{"compound": "CaScAu2Pb2", "space_group": "P-3m1", "method": "r2SCAN+rVV10", "cell volume per atom [Å³/atom]": 23.8}
{"compound": "C1 Si3", "space_group": "P-6m2", "method": "r2SCAN+SOC", "cell volume per atom [Å³/atom]": 14.8}
{"compound": "La6AsP3", "space_group": "Cm", "method": "GGA-PBEsol", "cell volume per atom [Å³/atom]": 31.2}
{"compound": "Ni5 Ta1", "space_group": "Cmmm", "method": "HISS", "cell volume per atom [Å³/atom]": 11.3}
{"compound": "B1 Pt2", "space_group": "P6_3/mmc", "method": "HISS+SOC", "cell volume per atom [Å³/atom]": 12.5}
{"compound": "Au2InAlS2Se2", "space_group": "C2", "method": "r2SCANh", "cell volume per atom [Å³/atom]": 24.9}
{"compound": "K2NaTaO8", "space_group": "I-42m", "method": "r²SCAN", "cell volume per atom [Å³/atom]": 13.9}
{"compound": "O6 Sr2 Ti1 Zr1", "space_group": "C2/m", "system": "-0.8% biaxial strain in the (001) plane", "method": "GGA-PBEsol", "cell volume per atom [Å³/atom]": 12.6}
{"compound": "Ni2 Si2 Sr1", "space_group": "I4/mmm", "method": "r²SCAN", "cell volume per atom [Å³/atom]": 16.7}
{"compound": "PbLa2SnO6", "space_group": "R3", "method": "GGA-PBEsol", "cell volume per atom [Å³/atom]": 16.0}
{"compound": "B4 Ti3", "space_group": "Immm", "method": "PET-OMAD-S (machine-learned potential)", "cell volume per atom [Å³/atom]": 9.5}
{"compound": "C3 Ge1 Si3 Sn5", "space_group": "Cm", "system": "+1% biaxial strain in the (010) plane", "method": "r²SCAN", "cell volume per atom [Å³/atom]": 20.9}
{"compound": "Ba1 Pd1 Y3", "space_group": "Pm-3m", "method": "DFT-LDA", "cell volume per atom [Å³/atom]": 32.7}
{"compound": "Ba2SrAl2MoO9", "space_group": "P-3m1", "method": "rMS-RPBEl", "cell volume per atom [Å³/atom]": 12.3}
{"compound": "Al1 B1 In1 Sb3", "space_group": "Cm", "method": "r²SCAN", "cell volume per atom [Å³/atom]": 27.5}
{"compound": "ZrWB4", "space_group": "Immm", "method": "DFT-LDA", "cell volume per atom [Å³/atom]": 9.1}
{"compound": "Mg2GeO4", "space_group": "Fd-3m", "method": "DFT-LDA", "cell volume per atom [Å³/atom]": 9.9, "experiment": "volume 10.01 Å³/atom (diffraction)"}
{"compound": "Cd1 Mg1 Se3 Zn1", "space_group": "R3m", "method": "SevenNet-l3i5+D3(BJ) (machine-learned potential)", "cell volume per atom [Å³/atom]": 25.8}
{"compound": "body-centered cubic aluminium", "method": "rSCAN", "cell volume per atom [Å³/atom]": 16.2, "experiment": "Al (Fm-3m): volume 16.41 Å³/atom (diffraction)"}
{"compound": "beta-krypton(II) fluoride", "system": "at 2 GPa", "method": "rVV10", "cell volume per atom [Å³/atom]": 18.1}
{"compound": "Si2GeSn", "space_group": "Cm", "system": "-0.5% uniaxial strain along [010]", "method": "GFN1-xTB (tight binding)", "cell volume per atom [Å³/atom]": 24.3}
{"compound": "Hf2 Mo1 Ni1", "space_group": "P4/mmm", "method": "r²SCAN", "cell volume per atom [Å³/atom]": 17.0}
{"compound": "Ca2 Hf3 O8", "space_group": "C2/m", "method": "MS0", "cell volume per atom [Å³/atom]": 14.1}
{"compound": "Ag1 Bi1 Mg1", "space_group": "P6_3mc", "method": "vdW-DF-cx+U", "cell volume per atom [Å³/atom]": 24.3}